Simulation summary

compound  space group  case  method  remark  computed E_gap [eV]  lab value
SnGe  Amm2  uniaxially strained by -0.5% along [100]  r2SCAN  -  0.00  -
Nb2WSi3C6  P3m1  +4.5% shear strain between [11-20] and [0001]  PBEsol  -  0.00  -
Sc2VAsO8  Amm2  +2.25% biaxial strain parallel to (001)  evGW0@r2SCAN  -  6.28  -
monoclinic BaBiO3  C2/m  -  HISS  -  1.47  -
Mn2CoPt2Cu3  Amm2  -  r2SCAN  -  0.00  -
BaPbAu2As2  P-3m1  +0.8% biaxial strain parallel to (11-20)  HSE06  -  0.00  -
V3PdCu  I4mm  +3% biaxial strain in the (001) plane  MS1  -  0.00  -
Ni3In  P63/mmc  -2.4% uniaxial strain along [0001], other dimensions held  HSE06  doubtful: the cell isn't fully relaxed  0.00  unstrained Ni3In (P63/mmc): band gap = 0 eV (a metal, no gap)
Pb2ScBiO6  R-3  uniaxially strained by -0.75% along [0001]  HSE06  -  2.85  -
Ta2TiSi3C6  P3m1  +1% biaxial strain parallel to (11-20)  HLE17  -  0.00  -
Mo4Ru5Al  P4/mmm  +1.5% [100]/[001] shear strain  OFR2  -  0.00  -
Mg2Sc2Pt3  R-3m  -3% biaxial strain parallel to (0001)  PBEsol  -  0.00  -